First-principles data

ordered PbZr₀.₅Hf₀.₅O₃ in P4mm, tetragonal | HSE06@PBE | theoretical band gap: 3.28 eV
TlGaBi₂ in P4̄m2, tetragonal, same cell size and shape as InGaBi₂ | PBE | mean Fermi velocity: 6.494 10⁵ m/s
2H-CuInO₂ in P6₃/mmc, hexagonal | HSEsol | theoretical band gap: 1.72 eV
W₄Hf₃Si₅ in Cm, monoclinic, (001) in-plane biaxial strain of -1.5% | PBE | density of states within about 0.4 eV of the Fermi level: 0.494 states/eV per atom | energy relative to the unstrained cell: 6.363 meV/atom | mean in-plane stress, positive in tension: -4.150 GPa
Sc₂BN₃ in I4/mmm, tetragonal | PET-MAD-S 1.6 (machine-learned potential) | bulk modulus: 125 GPa
PbBi₆Te₁₀ in R3̄m, rhombohedral, (0001) in-plane biaxial strain of -2.25% | PBE+D3(BJ) | strain normal to the (0001) plane: 2.518 %
ZrVSi₂ in Pmn2₁, orthorhombic | PBE | density of states within about 0.2 eV of the Fermi level: 0.645 states/eV per atom
ordered SnS₀.₅Se₁.₅ in P3m1, trigonal, external pressure of 1.5 GPa | r²SCAN+rVV10 | theoretical smallest direct gap: 1.167 eV
B12PbGe in P4/mmm | PET-MAD-S 1.6 (machine-learned potential) | elastic constant C44: 16.57 GPa | Poisson's ratio (Hill average): 0.341
PtAuIn₂Ge₂ in R3̄m, rhombohedral | SevenNet-l3i5 (machine-learned potential) | volume: 22.2 Å³ per atom
ordered GaSe₀.₅S₀.₅, two-dimensional (2D) nanosheet | PBEsol (remark: doubtful) | ionization potential: 5.97 eV
CdPbSe₂ in P4mm, tetragonal, external pressure of 4 GPa | SCAN | density of states within about 0.2 eV of the Fermi level: 0.150 states/eV per atom | mean Fermi velocity: 4.267 10⁵ m/s
orthorhombic Ba₂In₂O₅, -1.5% uniaxial deformation along [100] | PBEsol | lattice constant a: 16.36 Å | lattice constant b: 6.179 Å | lattice constant c: 5.987 Å | density: 6.413 g/cm³ | mean distance to the nearest neighbour: 2.209 Å | shortest distance from O to its first shell of neighbours: 2.034 Å [lab value: Ba2In2O5 (Ima2): a = 16.754, b = 6.105, c = 5.973 Å (diffraction, on the paper's own axes)]
InNb₂AsS₄ in P3̄m1, trigonal | PET-OMat-S (machine-learned potential) | shear modulus (Hill average): 24.24 GPa | Young's modulus (Hill average): 65.22 GPa | elastic constant C11: 131.1 GPa | elastic constant C12: 56.97 GPa | elastic constant C13: 28.61 GPa | elastic constant C33: 142.0 GPa
Ti₄Co₇Ge₆ in Im3̄m, cubic, external pressure of 6 GPa | r2SCAN | density of states within about 0.4 eV of the Fermi level: 0.512 states/eV per atom
NbW3CrN5 in P3m1 | PET-OMat-S (machine-learned potential) | volume: 10.2 Å³ per atom